Computed values

compound; symmetry; method; result; lab value
GdSeAt; Pmmn; r2SCAN+rVV10; "Neel temperature 2.9 K; mean field temperature 9.0 K; Curie Weiss temperature -18 K; magnon bandwidth 0.95 meV; fastest magnon speed 0.62 km/s"; -
Mn2CdTl3Cl9; P-3m1; r2SCAN+U+rVV10; "Neel temperature 51 K; mean field temperature 95 K; Curie Weiss temperature -132 K; magnon bandwidth 8.8 meV; fastest magnon speed 5.1 km/s; slowest magnon speed 3.7 km/s"; -
Ag2MnB2O6; R-3; r2SCAN+U; "Neel temperature 62 K; mean field temperature 106 K; Curie Weiss temperature 101 K; magnon bandwidth 27 meV; fastest magnon speed 1.4 km/s; slowest magnon speed 0.32 km/s"; -
CrNbO4; Pbcn; DFT-r2SCAN; "Neel temperature 31 K; mean field temperature 191 K; Curie Weiss temperature -194 K"; -
IrH2Cl6; C2/c; r2SCAN+rVV10; "Neel temperature 5.0 K; mean field temperature 8.9 K; Curie Weiss temperature -8.9 K; magnon bandwidth 4.6 meV; fastest magnon speed 2.4 km/s; slowest magnon speed 1.6 km/s"; -
FeRbF3; Cmmm; r2SCAN+U; "Neel temperature 100 K; mean field temperature 141 K; Curie Weiss temperature -151 K; magnon bandwidth 18 meV; fastest magnon speed 6.8 km/s"; FeRbF3 (Pm-3m): Néel temperature = 102 K (by magnetisation and Mössbauer spectroscopy), Curie-Weiss temperature = -88 K
RuSe3O9; Cc; DFT-r2SCAN; "Neel temperature 18 K; mean field temperature 55 K; Curie Weiss temperature -61 K; magnon bandwidth 15 meV; fastest magnon speed 11 km/s; slowest magnon speed 1.5 km/s"; -
Fe(SO4)2; C2/m; r2SCAN+U+rVV10; "Neel temperature 18 K; mean field temperature 51 K; Curie Weiss temperature -50 K; magnon bandwidth 6.6 meV; fastest magnon speed 4.4 km/s; slowest magnon speed 0.89 km/s"; -
Mn4ZnO8; R-3m; r2SCAN+U; "Neel temperature 113 K; mean field temperature 207 K; Curie Weiss temperature -33 K; magnon bandwidth 58 meV; fastest magnon speed 3.4 km/s; slowest magnon speed 1.0 km/s"; -
CrPdAgO4; Imma; r2SCAN+U; "Neel temperature 39 K; mean field temperature 55 K; Curie Weiss temperature -46 K; magnon bandwidth 11 meV; fastest magnon speed 5.5 km/s; slowest magnon speed 3.6 km/s"; -